First-principles data

Formula; Space group; Case; expt.; Theory; Remark; Result
CuIrMg₂N₂; Pmmm, No. 47; -; -; PBEsol; without LO-TO splitting; highest optical phonon frequency at Γ 1059 cm^-1
BaSrAsCl; R3m, No. 160; -; -; TASK; doubtful; reciprocal of the direction-averaged inverse hole effective mass 1.177 m₀
Y3InAg2; P-3m1; -; -; LDA; -; "DOS near EF (about ±0.4 eV) 0.877 states/eV per atom; ΔE_mix vs. Pm-3m YAg and Pm-3m YIn -4.618 meV atom⁻¹; maximum zone-centre vibrational frequency of the computational cell 180.8 cm^-1"
NiCo₃Si₈; Pm-3m, No. 221; biaxially strained by +4.5% in the (110) plane, cell otherwise fixed; -; HISS; -; "DOS near EF (about ±0.4 eV) 0.246 states/eV per atom; energy relative to the unstrained structure 63.27 meV atom⁻¹; mean in-plane stress (negative in compression) 16.59 GPa"
InNiGe; F-43m, No. 216; -; -; optPBE-vdW; -; E_form -0.10 eV atom⁻¹
ordered NbAs₀.₂₅P₀.₇₅; Pmm2, No. 25; biaxial ε∥ = -4.5%, (001) plane; -; PBEsol; -; "DOS near EF (about ±0.2 eV) 0.241 states/eV per atom; energy relative to the unstrained structure 77.50 meV atom⁻¹; mean in-plane stress (negative in compression) -17.15 GPa"
Ag₅Sr; P6/mmm, No. 191; -; volume = 21.47 Å³/atom (diffraction); r²SCAN; -; volume 21.6 Å^3/atom
ScInAl2N4; P2/m; -; -; LDA; -; E_form -1.31 eV atom⁻¹
ordered Ga₀.₂₅Al₀.₇₅N; C2/m, No. 12; -; -; HSE06; -; E_form -1.02 eV atom⁻¹
CdCa₂SO₆; R-3, No. 148; -; -; r²SCAN+D3(BJ); -; reciprocal of the direction-averaged inverse hole effective mass 2.499 m₀
Ag₄HClBr₂; P2/m, No. 10; -; -; LDA; doubtful: it includes the strain energy of another functional's geometry; E_form -0.27 eV atom⁻¹
AgCuAsO4; I-4; -; -; r²SCAN-L; doubtful: it includes the strain energy of another functional's geometry; E_form -0.87 eV atom⁻¹